MnFe3Ni12 (P4/mmm), +1.6% biaxial strain in the (001) plane, other dimensions held
functional: PBEsol
magnetic moment per atom: 1.2 Bohr magnetons per atom

Lu2GaScO6 (P-6m2)
functional: LDA
electron effective mass: 0.84 mₑ

trigonal LuScO$_{3}$ (P3m1)
functional: PBEsol
electron effective mass: 0.99 mₑ

Ge3As4 (Fd-3m)
functional: PET-OMAD-S (machine-learned potential)
wavenumber of the lowest-lying optical phonon at the Brillouin zone centre (negative if imaginary): -38.04 cm^-1

rhombohedral ordered Ta$_{0.5}$Nb$_{0.5}$C (R-3m), +2% axial strain in the [11-20] direction
functional: PBEsol
avg. transverse strain ε$_{T}$: -0.474 %

monoclinic yttrium(III) oxide (P2$_{1}$/m)
functional: PBE
hole effective mass (harmonic mean over directions): 1.201 mₑ

rhombohedral Bi$_{2}$MnSe$_{4}$ (R-3m)
functional: optB88-vdW
largest atomic spin magnetic moment: 4.422 μB
measured: Bi2MnSe4 (C2/m): ordered moment = 3.45 μB (single crystal, for Mn, 4.2 K, single-crystal neutron diffraction)

Hf3Si3As8 (Imm2)
functional: PET-MAD-S 1.6 (machine-learned potential)
mean atomic volume: 22 Å³/atom

cubic KSb$_{2}$ (Fd-3m)
functional: optB88-vdW
mean atomic volume: 34 Å³/atom

monoclinic ordered Si$_{0.5}$Ge$_{0.5}$ (C2/m), under biaxial strain of -1.5% in the (100) plane
functional: GFN1-xTB (tight binding)
mean atomic volume: 23 Å³/atom

YSc2Al2N5 (R-3m)
functional: PBE
remark: doubtful: it includes the strain energy of another functional's geometry
formation energy from the elements: -1.5 eV atom⁻¹

MgTi2S2Se2 (C2/m)
functional: r2SCAN+rVV10
remark: doubtful: it includes the strain energy of another functional's geometry
formation energy from the elements: -1.5 eV atom⁻¹

trigonal LiYOTe (P3m1)
functional: PBE
ρ: 4.617 g cm⁻³
mean NN distance: 2.187 Å
lattice parameter a: 4.055 Å
lattice parameter c: 6.047 Å
average first-shell bond length around the Li site: 1.931 Å

Si3C2Ge (Pmm2), +1.6% biaxial strain in the (010) plane
functional: PBEsol
remark: doubtful
density of states within about 0.4 eV of the Fermi energy: 0.146 states/eV per atom

cubic GaLi (Fd-3m)
functional: r²SCAN
mean atomic volume: 15 Å³/atom
measured: volume = 14.67 Å³/atom (diffraction)

Tb3Mn3Sn8 (Immm)
functional: PBE
formation energy from the elements: -0.2 eV atom⁻¹